{"formula": "monoclinic Ti₂MoGeSi₅", "sg": "C2", "xc": "PET-MAD-S 1.6 (machine-learned potential)", "lowest optical phonon frequency at Γ (imaginary shown as negative) [cm⁻¹]": 156.5}
{"formula": "L12 VPd₃", "case": "biaxially strained by +1.6% in the (111) plane", "xc": "DFT-r2SCAN", "remark": "not the ground state; without LO-TO splitting", "highest phonon wavenumber at q = 0 (without LO–TO splitting) [cm⁻¹]": 206}
{"formula": "tetragonal In₂PBi", "sg": "I4̄2d", "xc": "HSEsol", "calculated Eg [eV]": 0.00}
{"formula": "monoclinic Ta₅Ru", "sg": "C2/m", "case": "+1.5% axial strain in the [010] direction", "xc": "DFT-r2SCAN", "lowest optical phonon frequency at Γ (imaginary shown as negative) [cm⁻¹]": 119.5}
{"formula": "RaSrSTe", "sg": "R3m", "case": "on the lattice of BaSrSTe", "xc": "rSCAN", "calculated Eg^dir [eV]": 2.417}
{"formula": "Ni2AuIn2", "sg": "P3m1", "xc": "WC", "volume per atom [Å3/atom]": 16.6}
{"formula": "hexagonal Sc₃Au₂Sn₃", "sg": "P6̄2m", "case": "cell parameters taken from Sc₃Ir₂Sn₃", "xc": "DFT-HSE06", "calculated Eg [eV]": 0.00}
{"formula": "cubic Y₆InBiO₂", "sg": "Fm3̄m", "case": "+0.5% axial strain in the [110] direction", "xc": "DFT-HSE06", "remark": "without LO-TO splitting", "highest phonon wavenumber at q = 0 (without LO–TO splitting) [cm⁻¹]": 361}
{"formula": "PtPd2Li", "sg": "P4/mmm", "xc": "DFT-HSE06", "lowest optical phonon frequency at Γ (imaginary shown as negative) [cm⁻¹]": 123.6}
{"formula": "hexagonal Mg₃PtGa₃Ge₂", "sg": "P6̄2m", "xc": "DFT-PBEsol", "volume per atom [Å3/atom]": 17.5}
{"formula": "tetragonal NbPd₂Al", "sg": "P4/mmm", "case": "at a pressure of 8 GPa", "xc": "r2SCAN+SOC", "N(E) within ~0.2 eV of EF [states/eV per atom]": 0.545, "mean carrier speed at the Fermi energy [10⁵ m/s]": 5.002}
{"formula": "tetragonal BeGeN₂", "sg": "I4̄2d", "case": "biaxially strained by +0.8% in the (001) plane", "xc": "DFT (LDA)", "energy difference ΔE with respect to the unstrained lattice [meV atom⁻¹]": 1.078, "average in-plane stress (tensile positive) [GPa]": 2.810}
{"formula": "tetragonal Ta₄MoC₄", "sg": "I4/m", "xc": "DFT-PBEsol", "ΔHf [eV/atom]": -0.64}
{"formula": "tetragonal CuLa₂N₂", "sg": "I4/mmm", "xc": "DFT-PBEsol", "room-temperature resistivity [uOhm cm]": 19.5}
{"formula": "tetragonal ZrTi₂NbN₄", "sg": "P4/mmm", "xc": "SevenNet-0 (machine-learned potential)", "remark": "without LO-TO splitting", "highest phonon wavenumber at q = 0 (without LO–TO splitting) [cm⁻¹]": 586}
{"formula": "Ba2AgAuAs2", "sg": "P-6m2", "xc": "DFT-HSE06", "N(E) within ~0.2 eV of EF [states/eV per atom]": 0.021, "Voigt–Reuss–Hill shear modulus [GPa]": 33.15, "E_VRH [GPa]": 81.94, "c11 [GPa]": 117.4, "c12 [GPa]": 38.37, "c13 [GPa]": 24.39}
{"formula": "ScSbMn2O6", "sg": "R3", "xc": "DFT-HSE06", "remark": "not the ground state", "volume per atom [Å3/atom]": 11.6}
{"formula": "tetragonal Mn₃PtN", "sg": "P4̄m2", "xc": "DFT-HSE06", "ΔHf [eV/atom]": -0.59}
{"formula": "cubic ScIn₃", "sg": "Fm3̄m", "xc": "HISS", "volume per atom [Å3/atom]": 24.4, "experiment": "ScIn3 (Pm-3m): volume 22.18 Å³/atom (diffraction)"}
{"formula": "GaAl5SbAs5", "sg": "P3m1", "case": "-1.5% biaxial strain in the (0001) plane", "xc": "DFT-HSE06", "lowest optical phonon frequency at Γ (imaginary shown as negative) [cm⁻¹]": 40.12}
{"formula": "AgPt2Zn", "sg": "I-4m2", "case": "on the lattice of RhPt2Zn", "xc": "DFT-r2SCAN", "average nearest-neighbour interatomic distance [angstrom]": 2.725, "mean Ag-site bond distance (CN = 12) [angstrom]": 2.734}
{"formula": "LuGa3SiGe3O14", "sg": "C2/m", "xc": "PBEsol0", "calculated Eg [eV]": 3.70}
{"formula": "tetragonal Rb₂GeF₄Br₂", "sg": "I4/mmm", "xc": "B3PW91", "calculated Eg [eV]": 5.63}
{"formula": "monoclinic ZnN₆", "sg": "P2₁/c", "case": "uniaxial [010] strain of +1.5%, laterally clamped", "xc": "PET-OMAD-S+D3(BJ) (machine-learned potential)", "lowest optical phonon frequency at Γ (imaginary shown as negative) [cm⁻¹]": 28.68}